Calculated properties

## zinc-blende ZnS [F-43m], uniaxial ε_[001] = +2%, ε⊥ = 0
r2SCAN+D4 results
remark: without LO-TO splitting
highest optical phonon frequency at Γ: 271 cm-1
expt.: unstrained ZnS (F-43m): highest zone-centre phonon 276.9 cm⁻¹ (inelastic neutron scattering at room temperature)

## intermetallic RuIn3 [P42/mnm], +1% (110) biaxial strain
optPBE-vdW results
computed Eg (direct): 0.464 eV

## intermetallic Ti2CuPd5 [I4/mmm]
DFT-r2SCAN results
spin polarization around the Fermi energy: 83.88 %
largest single-site spin moment (m_max): 0.554 μ_B

## cooperite (PtS)
HSEsol results
atomic volume: 18.2 Å^3/atom
expt.: volume 18.36 Å³/atom (diffraction)

## YFI2 [P63/mmc]
vdW-DF3-opt1 results
electron effective mass: 0.71 m_e

## SrSiP2 [I-42d]
DFT-r2SCAN results
total (electronic + ionic) dielectric constant: 15.5

## CaMo2O4 [I41/amd]
BEEF-vdW results
magnetic moment per atom: 0.00 μB per atom

## tin manganese sulfide (SnMn2S6) [P-3m1]
r2SCAN+rVV10 results
E_form: -0.76 eV atom⁻¹

## intermetallic RuRh2Zn [P4/mmm]
DFT-HSE06 results
computed E_gap: 0.00 eV

## W2Se5O [I4/mmm]
PET-OMAD-S (machine-learned potential) results
remark: doubtful: the cell and its end members may not have kept one structure
excess enthalpy over a mechanical mixture of Pm-3m WO3 and Pm-3m WSe3: 14.85 meV/atom

## chromium sulfide (CrS2) [Pa-3]
HISS results
atomic volume: 16.2 Å^3/atom

## NaK2SbO4 [I-4]
DFT (LDA) results
atomic volume: 16.7 Å^3/atom